DFT results

HSE06 run on RbAgSe (P63/mmc), on the lattice of RbAgS finished: calculated smallest direct gap = 1.131 eV
MACE-MPA-0 (machine-learned potential) run on ZrHf2O6 (Cm) finished: volume = 13 Å³/atom
SCAN+rVV10 run on RuGa2 (Fddd), +2.25% biaxial strain in the (001) plane finished: energy relative to the unstrained cell = 13.94 meV/atom, mean in-plane stress, positive in tension = 6.365 GPa
PBEsol run on Zr2Se (P63/mmc), +0.5% biaxial strain in the (11-20) plane finished: density of states within about 0.2 eV of the Fermi level = 0.540 states/eV per atom, energy relative to the unstrained cell = 0.753 meV/atom, mean in-plane stress, positive in tension = 1.058 GPa
PET-OMAD-S (machine-learned potential) run on KBrCl2 (R-3m) finished: volume = 39 Å³/atom
HSE06 run on MgPbCdCuTe4 (P2/m) finished: density of states within about 0.2 eV of the Fermi level = 0.403 states/eV per atom
r2SCAN run on Sc3In3AlN7 (R3m) (remark: without LO-TO splitting) finished: highest zone-center phonon frequency = 663 cm-1
PET-OMat-S (machine-learned potential) run on MnCo2In (Fm-3m) finished: longitudinal speed of sound in a polycrystal = 4.993 km/s, transverse speed of sound in a polycrystal = 2.613 km/s, elastic Debye temperature = 367.3 K
HSE06 run on AgC2N3 (Pnma) finished: calculated smallest direct gap = 5.108 eV
rVV10 run on Hf2TiSe3Te3 (P3m1), +4.5% uniaxial strain along [11-20] (remark: without LO-TO splitting) finished: highest zone-center phonon frequency = 235 cm-1
SOGGA run on LaAg3Al2 (Cmmm) finished: formation energy = -0.4 eV/atom
PBEsol run on ordered ZnSe0.2S0.6Te0.2 (Cm) finished: mean electron effective mass = 0.13 m_e
PBEsol run on Be2Si2P3Sb (C2) finished: mean electron effective mass = 0.27 m_e
HSE06 run on Ru5Ni (P-6m2), +3.6% uniaxial strain along [1-100], other dimensions held finished: density of states within about 0.2 eV of the Fermi level = 0.694 states/eV per atom, energy relative to the unstrained cell = 27.89 meV/atom, uniaxial stress, positive in tension = 18.59 GPa
r2SCAN run on Y2AsN (P4/mmm) finished: lattice constant a = 3.833 Å, lattice constant c = 5.452 Å, density = 5.531 g/cm³, mean distance to the nearest neighbour = 2.710 Å, shortest distance from As to its first shell of neighbours = 2.710 Å, longest distance from As to its first shell of neighbours = 2.726 Å
HSE06 run on HfTaNbC2 (Imm2), -2% biaxial strain in the (001) plane finished: density of states within about 0.2 eV of the Fermi level = 0.219 states/eV per atom, energy relative to the unstrained cell = 20.03 meV/atom, mean in-plane stress, positive in tension = -11.94 GPa
rVV10 run on ordered Sn0.125Ge0.875AsSe (P2) finished: formation energy = -0.1 eV/atom
HISS run on Be2CdSe3 (Cc) finished: hole mass (harmonic mean over directions) = 0.425 m_e, shear modulus (Hill average) = 38.63 GPa, Young's modulus (Hill average) = 98.16 GPa, highest zone-centre vibration of the computed cell = 524.4 cm⁻¹, Poisson's ratio (Hill average) = 0.271, longitudinal speed of sound in a polycrystal = 4.939 km/s
rigid-ion Morse (force field) run on lithium niobate-type magnesium titanium trioxide finished: bulk modulus = 195 GPa; vs observed: MgTiO3 (R-3): bulk modulus = 161 GPa (single crystal, high-pressure single-crystal X-ray diffraction)
PBEsol run on LaAuGaAl2 (Imm2) finished: calculated band gap = 0.0 eV
r2SCAN run on δ′-NbN (P63/mmc), +0.5% biaxial strain in the (11-20) plane (remark: without LO-TO splitting) finished: highest zone-center phonon frequency = 656 cm-1
r2SCAN run on D019 WCo3 (P63/mmc), +1.5% biaxial strain in the (10-10) plane finished: lowest optical phonon at the zone centre (negative if imaginary) = 89.89 cm⁻¹
SevenNet-0 (machine-learned potential) run on DyMn2O6 (P-31m) (remark: not the ground state) finished: shear modulus (Hill average) = 58.76 GPa, Young's modulus (Hill average) = 154.4 GPa, elastic constant C11 = 237.2 GPa, elastic constant C12 = 109.2 GPa, elastic constant C13 = 97.72 GPa, elastic constant C33 = 177.8 GPa
r²SCAN+SOC run on PdZr2 (I4/mcm) finished: volume = 20 Å³/atom; vs observed: PdZr2 (I4/mmm): volume = 19.87 Å³/atom (diffraction)